revTPSS gives Al2 Ir1 in Fm-3m a DOS near EF (about ±0.2 eV) of 0.420 states/eV per atom and a mean Fermi velocity ⟨vF⟩ of 8.486 10⁵ m/s. PET-MAD-S 1.6 (machine-learned potential) gives Br1 Fr1 I2 Na2 in Cm a min. optical phonon freq. at Γ (imag. as negative) of 29.35 1/cm. r2SCAN+SOC predicts that Ir3 Ni1 in Pm-3m (remark: doubtful) has a net magnetic moment μ of 0.52 μ_B/atom. HSEsol gives L12 HfIr3 an average volume per atom of 14.9 A^3/atom. When HfIr3 (Pm-3m) is measured, the volume is 15.13 Å³/atom (diffraction). vdW-DF-C09 gives ZrSiO4 in I41/amd (+3% biaxial strain in the (110) plane) an E_strain of 18.23 meV atom⁻¹ and a mean in-plane stress (negative in compression) of 8.747 GPa. GW (G0W0 from HSE06) predicts that LiLa2CuO2S2 in P-4m2 (-0.8% biaxial strain in the (100) plane) has a computed band gap of 3.50 eV. r2SCAN predicts that Cd3 Hg3 Se5 Te1 in P3m1 (-1.5% (10-10) biaxial strain, out-of-plane dimension fixed) has an E_strain of 4.646 meV atom⁻¹ and a mean in-plane stress (negative in compression) of -1.710 GPa. r2SCAN predicts that magnesium antimonate (MgSb2O6) in C2/m has an average volume per atom of 12.3 A^3/atom. Experiment gives MgSb2O6 (P42/mnm) a volume of 10.97 Å³/atom (diffraction). PET-MAD-S 1.6 (machine-learned potential) gives N2 V1 W1 in P-6 a stiffness matrix element C44 of 156.8 GPa, a Poisson's ratio from the Hill-averaged bulk and shear moduli of 0.263, an isotropic aggregate VP of 6.897 km/s, a S-wave velocity of the polycrystalline material of 3.913 km/s and a Debye temperature from elastic wave velocities of 614.1 K. HSE12s gives ordered Cs0.2Rb0.8I in Immm a hole conductivity effective mass (directional harmonic mean) of 1.262 m_e, a G_VRH of 4.98 GPa, a Hill Young's modulus EH of 12.78 GPa, a Poisson's ratio from the Hill-averaged bulk and shear moduli of 0.283, an isotropic aggregate VP of 2.174 km/s and a S-wave velocity of the polycrystalline material of 1.196 km/s. PET-OMat-S (machine-learned potential) predicts that TaTiMo4 in P-3m1 (remark: without LO-TO splitting) has a highest optical phonon frequency at Γ of 284 1/cm. HSE06 predicts that Al3 Si2 Y3 Zn1 in P-62m has an average volume per atom of 19.6 A^3/atom. LDA gives Al1 Bi1 Te3 in P2_1/m (remark: doubtful: the gap is so narrow that the bands may be crossed or inverted) a computed smallest direct gap of 0.109 eV. HSE06 gives Li4 S3 Se3 Zr2 in Cm a computed band gap of 1.74 eV. TPSS gives YAgAs in P63/mmc a ΔHf of -0.72 eV/atom. r2SCAN+SOC gives TlTeS in P1 a ΔHf of -0.19 eV/atom.